We ran PET-OMAD-S (machine-learned potential) on Ca<sub>2</sub>MgPd<sub>2</sub> (Immm, No. 71) (biaxial ε<sub>∥</sub> = +2.4%, (001) plane) and found that its lowest Γ-point phonon frequency excluding acoustic modes (imaginary reported as negative) is 92.82 cm⁻¹.
We ran HSE12s on ScAlCO (P63mc) and found that its computed lowest direct bandgap is 3.542 eV.
We ran DFT-PBEsol on Na2Cu2TiTe4 (C2/m) and found that its computed electronic band gap is 0.00 eV.
When SeZn (R3m, No. 160) (biaxial ε<sub>∥</sub> = +2%, (0001) plane) is calculated with Stillinger-Weber (force field), the strain energy per atom is 6.606 meV per atom and the mean in-plane stress σ<sub>∥</sub> (positive = tensile) is 2.385 GPa.
When Ti3As4 (I-43d) is calculated with DFT (LDA), the computed electronic band gap is 0.00 eV.
We ran BEEF-vdW on BaMg2Au2 (I4/mmm) and found that its volume per atom is 26.5 A^3/atom.
We ran PET-OMAD-S (machine-learned potential) on B<sub>4</sub>Nb<sub>2</sub>Sc (Immm, No. 71) and found that its incompressibility is 217 GPa.
When ordered Mg<sub>0.4</sub>Zn<sub>0.6</sub>S (R3m, No. 160) is calculated with DFT-r2SCAN (remark: without LO-TO splitting), the ω<sub>max</sub>(Γ) is 399 cm⁻¹.
When ordered ZnS<sub>0.2</sub>Te<sub>0.8</sub> (R3m, No. 160) is calculated with DFT-r2SCAN, the volume per atom is 26.7 A^3/atom.
When Cu<sub>5</sub>Ti (Cmmm, No. 65) is calculated with DFT-PBEsol, the DOS within ~0.2 eV of E<sub>F</sub> is 0.767 states/eV per atom, the G<sub>VRH</sub> is 52.27 GPa, the Hill Young's modulus E<sub>H</sub> is 141.3 GPa, the Hill-averaged Poisson ratio is 0.352, the polycrystalline longitudinal elastic wave velocity v<sub>l</sub> is 5.242 km/s and the transverse elastic wave velocity in the polycrystal is 2.508 km/s.
When ilmenite-type ZnGeO3 (R-3) (-1.2% biaxial strain in the (0001) plane) is calculated with DFT-HSE06, the computed lowest direct bandgap is 4.763 eV.
We ran DFT-PBEsol on AgSn<sub>2</sub> (I4/mcm, No. 140) and found that its a is 6.977 Å, its c lattice constant is 5.659 Å, its density ρ is 8.326 g/cm3 and its avg. NN distance r<sub>NN</sub> is 2.938 Å.
We ran Stillinger-Weber (force field) on wurtzite CdS (remark: without LO-TO splitting) and found that its ω<sub>max</sub>(Γ) is 383 cm⁻¹. In the lab, CdS (F-43m) shows a highest zone-centre phonon of 246 cm⁻¹ (film, 4.1 nm, 100 K, in situ resonant Raman).
We ran optB86b-vdW on Mg<sub>4</sub>S<sub>4</sub>SeTeZn<sub>2</sub> (Cm, No. 8) and found that its average electron effective mass is 0.21 m_e.
When AlAsIn<sub>4</sub>P<sub>4</sub> (Imm2, No. 44) (biaxial ε<sub>∥</sub> = -1.5%, (010) plane) is calculated with r2SCAN+D3(BJ), the computed lowest direct bandgap is 1.297 eV.
When AsGaO<sub>4</sub> (I-4, No. 82) (in the GaVO<sub>4</sub> lattice) is calculated with HSEsol, the computed electronic band gap is 4.79 eV.
We ran DFT-PBEsol on Cd<sub>4</sub>S<sub>2</sub>SeTe (R3m, No. 160) (remark: without LO-TO splitting) and found that its ω<sub>max</sub>(Γ) is 285 cm⁻¹.
When Ca<sub>4</sub>Fe (Pm-3m, No. 221) is calculated with HISS (remark: doubtful: the run may have ended in a false, metastable or unconverged electronic or spin state), the DOS within ~0.2 eV of E<sub>F</sub> is 0.665 states/eV per atom, the electron spin polarization in an energy window around E<sub>F</sub> is -6.18 %, the elastic stiffness coefficient c<sub>11</sub> is 26.36 GPa, the elastic stiffness coefficient c<sub>12</sub> is 69.92 GPa, the elastic stiffness coefficient c<sub>44</sub> is 4.35 GPa and the maximum local spin moment is 3.014 μ_B.
When ZrScRh10 (C2/m) is calculated with DFT-PBEsol, the lowest Γ-point phonon frequency excluding acoustic modes (imaginary reported as negative) is 94.64 cm⁻¹.
We ran r2SCAN+D3(BJ) on ilmenite-type O<sub>3</sub>SiZn (R-3, No. 148) (at 2.5 GPa) (remark: without LO-TO splitting) and found that its ω<sub>max</sub>(Γ) is 811 cm⁻¹.
We ran DFT-r2SCAN on AsIn<sub>5</sub>NP<sub>2</sub>Sb (Cm, No. 8) and found that its ΔH<sub>f</sub> is -0.18 eV/atom.
When NbS<sub>4</sub>Te<sub>2</sub>W<sub>2</sub> (Cm, No. 8) (at 3 GPa) is calculated with r2SCAN+rVV10, the volume per atom is 19.8 A^3/atom.
When Ag2AsS3 (Imm2) (-4.5% biaxial strain in the (100) plane, other dimensions held) is calculated with DFT-PBEsol, the avg. NN distance r<sub>NN</sub> is 2.296 Å, the min. As–1NN distance is 2.206 Å and the longest As–neighbour distance in the first coordination sphere is 2.336 Å.
We ran PET-MAD-S 1.6 (machine-learned potential) on Al<sub>3</sub>B<sub>2</sub>Sb<sub>5</sub> (R3m, No. 160) and found that its volume per atom is 24.8 A^3/atom.
We ran MACE-MPA-0 (machine-learned potential) on Ga<sub>2</sub>LaPd<sub>2</sub>Sc (P-3m1, No. 164) and found that its incompressibility is 75 GPa.
We ran DD-PBE0 on CdGa4P4S (R3m) and found that its computed lowest direct bandgap is 2.171 eV.
We ran r2SCAN-L on ordered Zr<sub>0.5</sub>Ti<sub>0.5</sub>Te<sub>2</sub> (P2/m, No. 10) (biaxial ε<sub>∥</sub> = -1.2%, (100) plane) (remark: doubtful) and found that its DOS within ~0.2 eV of E<sub>F</sub> is 0.328 states/eV per atom.
When Al<sub>2</sub>Se<sub>5</sub> (I4/m, No. 87) is calculated with DFT-r2SCAN, the ΔH<sub>f</sub> is -0.67 eV/atom.
We ran HISS+SOC on GeLaNRu<sub>2</sub>Si (I4mm, No. 107) (remark: doubtful: the cell and its end members may not have kept one structure) and found that its excess enthalpy over a mechanical mixture of I4/mmm LaRu<sub>2</sub>Si<sub>2</sub>N and I4/mmm LaRu<sub>2</sub>Ge<sub>2</sub>N is -0.626 meV per atom.
We ran OFR2 on AlNaO<sub>4</sub>V (I-4, No. 82) and found that its maximum local spin moment is 0.889 μ_B.
When CuInGeS4 (I-4) is calculated with DFT (LDA), the computed electronic band gap is 1.14 eV.
When As<sub>4</sub>BePb<sub>2</sub>Zn (I-42m, No. 121) is calculated with MS0, the DOS within ~0.2 eV of E<sub>F</sub> is 0.053 states/eV per atom.